At the r2SCAN+rVV10 level, the (001) surface of Cu2MgSiS4 (I-42m) shows an E_surf of 0.6 J/m2.
At the GGA-PBEsol level, ordered Sn0.25Ge0.5Si0.25 (I-42d) shows a volume per atom of 25 Å3/atom.
At the vdW-DF-cx level, scheelite-type barium molybdate shows a magnetic moment per atom of 0.0 μ_B/atom.
According to the study of doping limits (r2SCAN, against HSE06's band edges), CdAlSbSe (R3m) has a CBM energy minus n-type Fermi-level pinning energy of -0.17 eV and a Fermi-level limit for hole doping, measured upward from the top of the valence band of 0.14 eV.
At the r2SCAN meta-GGA level, Nb16C (P4/mmm) (no spin) shows a ΔEf of 0.0 eV atom⁻¹.
At the r2SCAN meta-GGA level, the (211) facet of La3Co4Si4 (I-43m) shows an E_surf of 1.5 J/m2.
At the HSE06 hybrid DFT level, chalcopyrite CdGeP2 (I-42d) shows a computed band gap Eg of 1.7 eV. In experiments on it, the band gap is 1.8 eV (77 K, direct, E parallel c, photoluminescence).
According to r2SCAN meta-GGA, La5Cu6 (Cmmm) (remark: the magnetic order is undecided) has a maximum local moment m_max of 0.10 Bohr magnetons, a saturation magnetisation μ_0M_s of 0.04 T and a magnitude of the spin polarisation P at the Fermi energy of 1 %.
At the r2SCAN meta-GGA level, La3CuGeS7 (P63) shows a magnetic moment per atom of 0.0 μ_B/atom.
According to r2SCAN meta-GGA, the (0001) facet of TlScS2 (P63/mmc) has an E_surf of 0.2 J/m2.
At the a Pourbaix diagram (r2SCAN, with tabulated energies of ions and oxides) level, B2 TmCd (pH: 7) shows an energy above the Pourbaix hull at pH = 7 and E = 1.23 V of 5.89 eV atom⁻¹, a fraction of non-O, non-H atoms dissolved or released as gas at pH 7 and 1.23 V of 100 % and a volume of oxygen-bearing solid decomposition products relative to the original volume at 1.23 V and pH 7 of 0.0.
According to r2SCAN+rVV10, Ba2SnTe3 (C2/c) has a compression modulus of 32 GPa.
At the r2SCAN meta-GGA level, Sc2V3O8 (C2/m) shows a ΔEf of -3.0 eV atom⁻¹.
According to r2SCAN meta-GGA, Sr2ScRuO6 (C2/m) has a modulus of rigidity of 68 GPa and a Young's modulus E of 179 GPa.
At the r2SCAN+rVV10 level, CuPt-ordered In0.5Ga0.5P (R3m) shows a mass density of 4.50 g/cm3, a ΔE vs. competing phases of 41 meV atom⁻¹ and an atomization energy per atom of 3.59 eV atom⁻¹.
At the HSE06 hybrid DFT level, ordered Mg0.25Zn0.75O (I-42m) shows a computed smallest direct gap of 3.10 eV. In experiments on Mg0.25Zn0.75O (alloy, P63mc), the band gap is 3.83 eV (film, optical absorption).